First-principles data

- KScBr4 in C2/c: HSE06 computed smallest direct band-gap energy Eg,dir 4.14 eV, computed band gap including spin-orbit coupling 4.10 eV
- V4MoFe3 in Pmmm: r²SCAN bare intraband plasma frequency ħω_p 4.90 eV, unscreened plasma energy (minimum over polarisation directions) 4.63 eV, lowest plasmon energy ħω_pl 15.82 eV, absorptance averaged over the solar spectrum in the opaque limit 40 %, visible transmittance T_vis at a film thickness of 10 nm 17 %, spectral width of the hyperbolic regime 0.00 eV
- Y4RhIr3 in P4/mmm: r²SCAN ε2^inter(0.5 eV) 125, ε2^inter(0.75 eV) 73, ε2^inter(1 eV) 43, ε2^inter(1.25 eV) 27, ε2^inter(1.5 eV) 18, ε2^inter(2 eV) 9.6
- Cs2GdYO4 in P-3m1: HSE06 computed bandgap energy 4.20 eV
- BaCa2 in Immm: r²SCAN fractional change in magnetic moment per fractional change in volume 1.24, bulk modulus 12.8 GPa
- BaCeW2N6 in Amm2: r²SCAN mean atomic volume 14.1 Å3/atom
- HfZr3Mn8 in R3m: r2SCAN+SOC net spin magnetization 0.28 T
- Zn2GaSbO6 in R3: r²SCAN size of the Sb NMR quadrupolar coupling CQ 6.39 MHz, highest-frequency Sb NQR line 1.92 MHz
- alpha-Tl4CrI6: r2SCAN+U+rVV10 average Bader charge of Tl 0.60 e, average Bader charge of Cr 1.13 e, average Bader charge of I -0.59 e
- Sr2CoTeO6 in P-1: r2SCAN+U AFM ordering temperature (TN) 24 K, mean-field critical temperature 41 K, TCW -87 K, spin wave (SW) bandwidth WSW 12 meV, maximum magnon velocity v_max 7.0 km s⁻¹, lowest magnon velocity 1.9 km s⁻¹ [expt.: Sr2CoTeO6 (P21/c): Néel temperature = 15 K (on a powder)]
- CsBaScBr6 in P-31c: r2SCAN+rVV10 average Bader volume per Cs atom 40.0 Å³, average Bader volume per Ba atom 29.3 Å³, average Bader volume per Sc atom 10.4 Å³, average Bader volume per Br atom 43.7 Å³
- BaPtInSn2 in Imm2: r²SCAN spectral width of the hyperbolic regime 0.00 eV, average interband contribution to Im(ε) in the 800–2500 nm range 35
- NiInSe2 in Cc: r²SCAN average Bader volume per Ni atom 15.1 Å³, average Bader volume per In atom 21.8 Å³, average Bader volume per Se atom 29.5 Å³
- Rb6Ti2O7 in P2_1/c: r²SCAN average Bader charge of Rb 0.84 e, average Bader charge of Ti 2.15 e, average Bader charge of O -1.33 e
- Ba2AgTeO6 in Fm-3m: r²SCAN average Bader charge of Ag 1.07 e, average Bader charge of Ba 1.62 e, average Bader charge of Te 3.31 e, average Bader charge of O -1.27 e
- Heusler LaAu2In in Fm-3m: r²SCAN ε2^inter(0.5 eV) 81, ε2^inter(0.75 eV) 59, ε2^inter(1 eV) 42, ε2^inter(1.25 eV) 28, ε2^inter(1.5 eV) 10, ε2^inter(2 eV) 7.1
- KMgNiAtO6 in P312: r2SCAN+U AFM ordering temperature (TN) 0.24 K, mean-field critical temperature 1.4 K, TCW -4.2 K, spin wave (SW) bandwidth WSW 0.64 meV, maximum magnon velocity v_max 0.44 km s⁻¹
- AgAuS3 in P2_1/c: HSE06 computed bandgap energy 1.68 eV
- Mn4InC2As in P-6m2: r²SCAN absorptance averaged over the solar spectrum in the opaque limit 45 %, visible transmittance T_vis at a film thickness of 10 nm 18 %, spectral width of the hyperbolic regime 0.00 eV, average interband contribution to Im(ε) in the 800–2500 nm range 35
- MgCoRhSn in F-43m: HSE06 computed bandgap energy 0.00 eV
- Hf2Ta3Ga4 in P2_1/c: r²SCAN average Bader charge of Hf 1.43 e, average Bader charge of Ta 0.62 e, average Bader charge of Ga -1.18 e
- Ti4FeAl2O in P-3m1: r²SCAN fractional change in magnetic moment per fractional change in volume 2.13, bulk modulus 136 GPa
- C8H7ClO2Ru in P2_1/c: r2SCAN+rVV10 electric field gradient Vzz at Ru 10.6 ×10²¹ V/m², EFG asymmetry parameter η at the Ru site 0.74, size of the Ru NMR quadrupolar coupling CQ 118 MHz, highest-frequency Ru NQR line 32.7 MHz, electric field gradient Vzz at Cl 21.0 ×10²¹ V/m², EFG asymmetry parameter η at the Cl site 0.06
- Nb10Si6B in P-31m: r²SCAN stiffness matrix element C11 411 GPa, stiffness matrix element C12 126 GPa, stiffness matrix element C13 105 GPa, stiffness matrix element C33 386 GPa, stiffness matrix element C44 115 GPa, stiffness matrix element C15 14.6 GPa